Computed values

Crystal; Space group; System; Theory; Remark; Result; measured
ordered Mg₀.₅Cd₀.₅S₀.₇₅Se₀.₂₅; P3m1, no. 156; -; DFT (r2SCAN); -; "lattice parameter along the a axis 4.134 angstrom; lattice parameter c 13.44 angstrom"; -
Cd₅S₂Se₄Zn; Cm, no. 8; neutral Se on the S site (SeS) (site 2 of 2), periodic cell with 36 atoms; DFT (r2SCAN); -; "average outward movement of the atoms coordinating the defect site 0.085 angstrom; largest displacement magnitude among host-lattice atoms 0.091 angstrom"; -
HfTiTe4; P-3m1; I substituting for Te (site 2 of 4), 1 in 24; r2SCAN+rVV10; -; N(E) within ~0.4 eV of EF 0.425 states/eV per atom; -
andalusite (Al₂O₅Si); -; Pb incorporated on the Al sublattice (PbAl) (5-fold site), sublattice concentration 1/8; r2SCAN+rVV10; -; substitution energy E_sub 8.63 eV; -
(010) Co₆FeGa₃ surface; P2₁/m, no. 11; film thickness 4.0 Å; DFT (r2SCAN); -; magnetic moment per atom 1.27 Bohr magnetons per atom; -
In4GaAl2As7; R3m; neutral In interstitial, 42-atom cell; DFT (r2SCAN); -; "calculated largest gap near EF 0.279 eV; calculated highest occupied to lowest unoccupied eigenvalue gap 0.000 eV"; -
Al₄Mn; -; (110)-oriented film, ~9 Å slab cut parallel to {210} of the cubic parent structure, with In occupying the outermost Al sites; DFT (PBEsol); -; magnetic moment per atom 0.30 Bohr magnetons per atom; -
SrPbZn2O2S2; P3m1; sheet, 1 layer; r2SCAN+rVV10; -; reciprocal of the direction-averaged inverse hole effective mass 0.397 mₑ; -
ordered LaIr₂In₀.₅Ga₁.₅; P-4m2, no. 115; -; DFT (r2SCAN); -; "lattice parameter along the a axis 4.327 angstrom; lattice parameter c 10.49 angstrom"; -
(110) Ni₅V surface; C2/m, no. 12; film thickness 9.4 Å; DFT (PBEsol); -; N(E) within ~0.2 eV of EF 1.078 states/eV per atom; -
AgPbI3; Cmc21; sheet, 1 layer; rev-vdW-DF2; -; ionization potential (IP) 6.30 eV; -
CoSi₂Zr; Immm, no. 71; vanadium incorporated on the Zr sublattice (14-fold site), sublattice concentration 1/8; DFT (PBEsol); doubtful: it relaxed to a cell whose proportions differ from the given one's by over 8%; substitution energy E_sub 2.84 eV; -
(101) AgScTe₂ surface; P-42₁m, no. 113; film thickness 15.1 Å; BEEF-vdW; -; calculated energy band gap 0.74 eV; -
C₅Si₂Sn; I-4, no. 82; -; SevenNet-0 (machine-learned potential); -; K0 244 GPa; -
As₂Cl₂Hg₃; P-1, no. 2; -; HSE06+D3(BJ); -; "calculated largest gap near EF 1.150 eV; calculated highest occupied to lowest unoccupied eigenvalue gap 1.150 eV"; -
Rh₃ScY₂; -; (010)-oriented film, ~14 Å slab cut parallel to {110} of the cubic parent structure, with Co occupying the outermost Rh sites; hybrid DFT (HSE06); -; calculated energy band gap 0.00 eV; -
C₅Ti₈; R-3m, no. 166; Sn incorporated on the Ti sublattice (SnTi) (3-fold site), sublattice concentration 1/16; r2SCAN+SOC; -; substitution energy E_sub 2.28 eV; -
Al₄Ge₂NiSc₂; I4/mmm, no. 139; -; PET-OMat-S (machine-learned potential); -; minimum optical phonon frequency ω_min at the Γ point (imaginary modes negative) 82.57 cm^-1; -
BW₂; I4/mcm, no. 140; Zn incorporated on the W sublattice (ZnW), sublattice concentration 1/16; DFT (LDA); -; N(E) within ~0.4 eV of EF 0.495 states/eV per atom; -
MnFe3Co; Cm; -; DFT (r2SCAN); -; magnetic moment per atom 2.69 Bohr magnetons per atom; -
La₂Sb₂Y; P4/mbm, no. 127; -; revTPSS; -; N(E) within ~0.4 eV of EF 0.898 states/eV per atom; -
ordered In₀.₇₅Ga₀.₂₅Te₀.₂₅Se₀.₇₅; Cm, no. 8; -; PET-MAD-S 1.6+D3(BJ) (machine-learned potential); -; volume per atom 29.4 Å^3/atom; -
kesterite Cu2ZnGeS4; I-4; Na substituting for Cu (site 1 of 2), 1 in 10; optB88-vdW; -; "calculated largest gap near EF 0.887 eV; calculated highest occupied to lowest unoccupied eigenvalue gap 0.887 eV"; undoped Cu2ZnGeS4 (I-4): band gap 2.25 eV (single crystal, spectroscopic ellipsometry at room temperature)
Hf₁₃Re₂Te₁₀; P1, no. 1; dopants close together; rVV10; -; N(E) within ~0.4 eV of EF 0.510 states/eV per atom; -